First-principles data

Task: estimate the GGA-PBEsol result for TiTaO4 (space group Cmmm) (-0.5% biaxial strain in the (100) plane).
Answer: longest distance from Ti to its first shell of neighbours 1.993 Å and strain normal to the (100) plane 0.177 %

Q: What does r²SCAN give for Hf2ZrTiO8 (space group Pmm2)?
A: The volume is 10.8 Å³/atom.

Q: What does GGA-PBE give for AuCu3-type YIn3 (space group Pm-3m) (remark: without LO-TO splitting)?
A: The highest zone-center phonon is 155 cm-1.

Q: What does MACE-MPA-0 (machine-learned potential) give for a 2D slab of WMoSe4 (remark: without LO-TO splitting)?
A: The highest zone-center phonon is 316 cm-1.

Task: estimate the GGA-PBEsol result for WTaRh3Al7 (space group P312) (remark: doubtful: it includes the strain energy of another functional's geometry).
Answer: formation energy -0.31 eV/atom

Task: estimate the PET-MAD-S 1.6 (machine-learned potential) result for NaAgCl2 (space group P-3m1).
Answer: volume 21.8 Å³/atom

Q: What does PBE+D3(BJ) give for sphalerite-type CdSe?
A: The volume is 28.6 Å³/atom.
As measured, CdSe (P63mc) has a volume of 28.05 Å³/atom (diffraction).

Q: What does PBE+U give for Li4V3Mn3O12 (space group F222)?
A: The largest spin moment on one atom is 4.200 μB.

Q: What does BLYP give for FeCo3PtNi3 (space group P-4m2)?
A: The magnetic moment is 1.28 μB/atom.

Task: estimate the WC result for a 2D slab of Mo2SeTe3 (-0.5% uniaxial strain along a shortest lattice vector) (remark: doubtful).
Answer: electron affinity 3.95 eV

Q: What does DFT-LDA give for SrMgGe (space group F-43m)?
A: The Poisson's ratio (Hill average) is 0.279, the longitudinal speed of sound in a polycrystal is 4.348 km/s, the transverse speed of sound in a polycrystal is 2.408 km/s and the elastic Debye temperature is 265.9 K.

Q: What does PBE+D3(BJ) give for Pt3SSe5 (space group P3m1) (+1.5% biaxial strain in the (0001) plane)?
A: The lattice constant a is 3.797 Å, the lattice constant c is 14.02 Å, the density is 9.603 g/cm³, the mean distance to the nearest neighbour is 2.515 Å, the shortest distance from Pt to its first shell of neighbours is 2.465 Å and the longest distance from Pt to its first shell of neighbours is 2.532 Å.

Q: What does Stillinger-Weber (force field) give for CdZn4S4Se (space group R3m) (+0.75% biaxial strain in the (0001) plane)?
A: The volume is 21.6 Å³/atom.

Task: estimate the rVV10+U result for YScAl2O6 (space group I-42m).
Answer: electron effective mass 1.12 m_e

Task: estimate the GGA-PBE result for defect chalcopyrite ZnGa2Se4.
Answer: hole mass (harmonic mean over directions) 0.282 m_e

Task: estimate the GGA-PBEsol result for InBAl2P4 (space group P3m1).
Answer: volume 19.3 Å³/atom

Q: What does GGA-PBEsol give for spinel V3O4 (+2.4% biaxial strain in the (001) plane, other dimensions held) (remark: doubtful: the cells may be in different spin or electronic states, so their differences needn't come from the stated change)?
A: The shortest distance from V to its first shell of neighbours is 1.934 Å.

Q: What does GGA-PBE give for Ni2InAs (space group Pmn21)?
A: The calculated band gap is 0.00 eV.

Q: What does PET-OMat-S (machine-learned potential) give for Ca2MnNiO6 (space group P4/mmm)?
A: The volume is 11.1 Å³/atom.

Q: What does PET-OMAD-S (machine-learned potential) give for alpha-quartz SiO2 (space group P3121) (+2.25% biaxial strain in the (0001) plane, other dimensions held) (remark: without LO-TO splitting)?
A: The highest zone-center phonon is 1130 cm-1.
Experimentally, unstrained SiO2 (P3221) has a highest zone-centre phonon of 1157 cm⁻¹ (1.5 K, infrared reflectivity fit).

Q: What does GGA-PBE give for TiMoN2 (space group P-3m1) (at 15 GPa) (remark: doubtful)?
A: The mean Fermi velocity is 3.653 10⁵ m/s.

Q: What does MACE-MPA-0 (machine-learned potential) give for HfSnSi2O8 (space group I-4m2) (-3.6% biaxial strain in the (001) plane, other dimensions held)?
A: The lowest optical phonon at the zone centre (negative if imaginary) is 60.39 cm⁻¹.

Q: What does LAK give for a 2D slab of GeSe (on the lattice of GeTe)?
A: The electron effective mass is 0.14 m_e.

Task: estimate the PET-OMat-S (machine-learned potential) result for pyrite-type TiO2 (space group Pa-3).
Answer: lowest optical phonon at the zone centre (negative if imaginary) -233.5 cm⁻¹